First-principles data

Task: estimate the vdW-DF3-opt2 result for As3Se2 in R-3m.
Answer: mean atomic volume 22.1 Å3/atom

Q: What does r²SCAN give for cubic YOF in F-43m?
A: The mean atomic volume is 13.0 Å3/atom.
When YOF (R-3m) is measured, the volume is 13.10 Å³/atom (diffraction).

Q: What does r²SCAN+rVV10 give for MoCdSeO₆ in P2₁2₁2?
A: The magnetization M is 0.00 μ_B/atom.

Q: What does r²SCAN give for Zn2AsSe in P-4m2?
A: The mean atomic volume is 22.2 Å3/atom.

Q: What does r²SCAN+D4 give for Ge₄S₅ in Cmcm?
A: The mean atomic volume is 24.9 Å3/atom.

Task: estimate the r²SCAN result for B5PS in P63mc.
Answer: mean atomic volume 10.6 Å3/atom

Task: estimate the r²SCAN result for Pb2Ce2N2Se3 in R-3m.
Answer: mean atomic volume 23.1 Å3/atom

Task: estimate the r²SCAN result for Sc₂B₂O in R-3m.
Answer: mean atomic volume 10.4 Å3/atom

Q: What does r²SCAN give for Hf₃Ge (hafnium germanide) in P4₂/n?
A: The degree of current spin polarization (negative when minority-spin dominated) is 0.00 %, the lowest Drude plasma frequency in any crystal direction is 1.22 eV, the ωp (maximum over directions) is 2.51 eV, the ρλ figure of merit is 31.4 10⁻¹⁶ Ω m², the ρλ along the best axis is 16.7 10⁻¹⁶ Ω m² and the resistivity–mean free path product along the least favorable axis is 55.9 10⁻¹⁶ Ω m².

Task: estimate the r²SCAN result for La₅NdAl₆O₁₈ (lanthanum neodymium aluminum oxide) in P321.
Answer: average sound velocity vm 4.59 km s⁻¹, maximum speed of sound in any direction 8.01 km s⁻¹, min. single-crystal sound speed (all directions) 3.25 km s⁻¹, acoustic impedance Z (polycrystal) 48.3 MRayl and κ_min (Cahill, 300 K) 1.39 W/m-K

Q: What does r²SCAN with the coupling to phonons give for the Ti-Nb compound TiNb₄ in I4/m?
A: The linear specific heat coefficient at the r2SCAN level is 48.43 mJ/(mol K²).

Task: estimate the GGA-PBEsol result for the (10-12) facet of Ti₂B₂C in P6₃/mmc.
Answer: surface energy per unit area 3.40 J/m²

Q: What does r²SCAN+rVV10 give for AlIn₃LiAs₃Se₂ in Imm2?
A: The mean atomic volume is 26.0 Å3/atom.

Task: estimate the r²SCAN result for Gd₃NbO₇ (gadolinium niobium oxide) in Ama2.
Answer: mean atomic volume 13.7 Å3/atom

Q: What does r²SCAN give for the (11-22) facet of Sc₄SiB₄S in P-6m2?
A: The surface energy per unit area is 1.66 J/m².

Q: What does r²SCAN give for Na₂AuSb (sodium gold antimonide) in Cmcm (temperature: 600, carriers: electrons, doping: 19)?
A: The AMSET n-type PF_best/PF_worst at 600 K and the optimal doping for the best axis is 8.2, the peak dimensionless figure of merit for electron carriers at 600 K with an assumed phonon thermal conductivity κph is 0.65, the electron deformation potential is 2.0 eV and the ε∞ (AMSET input) is 13.9.